Calculated properties

| Crystal | Space group | Case | experiment | Theory | Remark | Result |
|---|---|---|---|---|---|---|
| Zn2Be | Amm2, #38 | -0.5% biaxial strain in the (100) plane | - | DFT (PBE) | - | lattice constant a 4.056 Å; unit cell dimension b 2.654 Å; lattice parameter c 14.01 Å; mass per unit volume 6.160 g/cm³; mean nearest-neighbour distance 2.519 Å; minimum first-shell distance around Zn 2.495 Å |
| AlZn2Ni3 | P4/mmm, #123 | +2.4% uniaxial strain along [110] | - | PET-OMAD-S (machine-learned potential) | - | average volume per atom 11.6 A^3/atom |
| Fe3Co2Mn | P4/mmm | - | - | DFT (PBEsol) | - | average volume per atom 11.0 A^3/atom |
| In2S3 | R-3m | -0.75% biaxial strain in the (0001) plane | unstrained In2S3 (tetragonal defect spinel, I41/amd): highest zone-centre phonon 367 cm⁻¹ (Raman scattering) | DFT (LDA) | without LO-TO splitting | highest optical phonon frequency at Γ 299 cm^-1 |
| Ni7Al2Ga2 | P-6m2 | - | - | PET-OMat-S (machine-learned potential) | - | formation enthalpy -0.36 eV per atom |
| Sn3WSe8 | P-3m1, #164 | - | - | rVV10 | - | N(E) within ~0.4 eV of EF 0.311 states/eV per atom |
| WNbGe2Si2 | Amm2 | - | - | DFT (PBE) | - | formation enthalpy -0.24 eV per atom |
| Cu3Au7 | C2, #5 | -3% biaxial strain in the (100) plane | - | DFT (PBE) | doubtful: the k-mesh, or the interpolation on it, may be too coarse | N(E) within ~0.2 eV of EF 0.287 states/eV per atom |
| Bi2Al2Pb3BaO12 | I4mm, #107 | - | - | DFT (r2SCAN) | doubtful | N(E) within ~0.4 eV of EF 0.061 states/eV per atom |
| MoTiN2 | C2 | - | - | MS2 | doubtful: it includes the strain energy of another functional's geometry | formation enthalpy -1.03 eV per atom |
| CdSnO2 | P4mm, #99 | on the lattice of SnZnO2 | - | PBE+D3(BJ) | doubtful | orientationally averaged effective hole mass (harmonic average) 0.831 m0 |
| Al5P2As3 | R3m, #160 | - | - | SevenNet-l3i5+D3(BJ) (machine-learned potential) | - | formation enthalpy -0.50 eV per atom |